Simulation summary

PBEsol predicts that Ni2Ag3 in I4/mmm has a bulk modulus of 144 GPa.
r²SCAN gives Na3SbF6 in R3 a volume of 14 Å³ per atom.
mBJ gives rock-salt ZnO in Fm-3m (uniaxially strained by -1.5% along [111]) a mean electron effective mass of 0.30 electron masses. Experiment gives unstrained ZnO (wurtzite, P63mc) an electron mass of 0.27 m_e.
CHGNet 0.3.0 (machine-learned potential) predicts that ScNi5 in P6/mmm has a volume of 13 Å³ per atom. Experiment gives it a volume of 12.34 Å³/atom (diffraction).